DFT results

Formula	Symmetry	Case	Functional	Remark	Result	experiment
epsilon-Ag3Sn	Pmmn	-	LDA	-	density of states within about 0.2 eV of the Fermi energy 0.270 states/eV per atom	-
rhombohedral TiYO3	R-3c	-	PBE	-	magnetic moment 0.20 μB/atom	TiYO3 (orthorhombic GdFeO3-type perovskite, Pnma): saturation moment per atom = 0.16 μB (single crystal, magnetometry)
monoclinic Sn2Ge2SSe3	Pm	-	rev-vdW-DF2	-	average volume per atom 24.8 A^3/atom	-
orthorhombic WCoP	Pnma	+2% uniaxial strain along [010]	PW91	-	calculated energy band gap 0.00 eV	-
orthorhombic Nb3TaSe8	Cmmm	-	PBE	-	density of states within about 0.4 eV of the Fermi energy 0.590 states/eV per atom	-
NbC	P-6m2	-	LDA	-	density of states within about 0.2 eV of the Fermi energy 0.780 states/eV per atom; average Fermi velocity 3.820 10⁵ m/s	-
cubic Sr4GeBr4	P-43m	-	PET-OMat-S (machine-learned potential)	-	longitudinal sound speed in the polycrystalline material 2.934 km s⁻¹; v_t (polycrystal) 1.109 km s⁻¹; Debye temperature from elastic constants 107.8 K	-
GaInS2	-	two-dimensional (2D) nanosheet	r²SCAN	doubtful	IP 6.77 eV	-
monoclinic SnSi2O6	C2	-1.2% biaxial strain in the (100) plane	revPBE+D3(BJ)	-	m_e* 0.58 m_e	-
cubic InTlCs2F6	Fm-3m	-	PBEsol	-	average volume per atom 20.8 A^3/atom	-
rhombohedral Zn2BeMgS4	R3m	+1.2% uniaxial strain along [1-100]	PBEsol	-	average volume per atom 18.8 A^3/atom	-
W	-	+2% biaxial strain in the (001) plane, other dimensions held	PBEsol	-	density of states within about 0.2 eV of the Fermi energy 0.460 states/eV per atom; average Fermi velocity 7.824 10⁵ m/s; average in-plane stress (σ_xx + σ_yy)/2 (tensile > 0) 13.63 GPa	-
cubic FeEu3O	Pm-3m	-2% biaxial strain in the (110) plane	PBE	-	average volume per atom 23.7 A^3/atom	-
trigonal ZnCd3S4	P3m1	+2.4% biaxial strain in the (0001) plane, other dimensions held	Stillinger-Weber (force field)	-	strain energy 13.98 meV per atom; average in-plane stress (σ_xx + σ_yy)/2 (tensile > 0) 3.819 GPa	-
rhombohedral LiScH2F2	R3m	-	PBE+D3(BJ)	-	calculated minimum direct band gap 3.080 eV	-
monoclinic PtSnS4	P2/m	-2.25% biaxial strain in the (001) plane	PBE+D3(BJ)	-	cell parameter a 5.181 Å; lattice constant b 3.547 Å; lattice constant c 6.316 Å; ρ 6.326 g/cm³; ⟨d_NN⟩ 2.422 Å; smallest first-neighbour distance of tin 2.553 Å	-
α-AlPO4	-	-	PBE0@PBE	-	calculated energy band gap 8.39 eV	AlPO4 (phase not stated): optical gap = 8.1 eV
monoclinic MnCaGeO5	C2/c	-	PBE+U	-	magnetic moment 0.38 μB/atom	-
monoclinic NiP2	-	+1.6% biaxial strain in the (100) plane, other dimensions held	HSEsol	doubtful: the k-points may have missed a band edge, or a crossing of bands	calculated energy band gap 1.22 eV	unstrained NiP2 (C2/c): optical gap = 0.73 eV (300 K, direct)
orthorhombic Ti2ZrPb3O9	Pmm2	-2% biaxial strain in the (100) plane	r²SCAN	-	cell parameter a 4.040 Å; lattice constant b 11.59 Å; lattice constant c 4.235 Å; ρ 7.974 g/cm³; ⟨d_NN⟩ 2.021 Å; smallest first-neighbour distance of lead 2.472 Å	-
orthorhombic IrRu2NbO8	Cmm2	+1% uniaxial strain along [001]	PBE	-	density of states within about 0.4 eV of the Fermi energy 0.466 states/eV per atom	-
1T-TaSe2	-	-1.5% biaxial strain in the (0001) plane	PBE+D3(BJ)	-	density of states within about 0.2 eV of the Fermi energy 0.456 states/eV per atom; average Fermi velocity 6.205 10⁵ m/s; strain energy 5.396 meV per atom; average in-plane stress (σ_xx + σ_yy)/2 (tensile > 0) -2.570 GPa	-
VSnS4	-	two-dimensional (2D) nanosheet	PBEsol	-	density of states within about 0.2 eV of the Fermi energy 0.427 states/eV per atom; spin polarization P close to the Fermi level 64.39 %; max. atomic spin moment m_s 0.734 μ_B	-
rhombohedral TiScO3	R3m	-	r²SCAN	-	average volume per atom 12.0 A^3/atom	-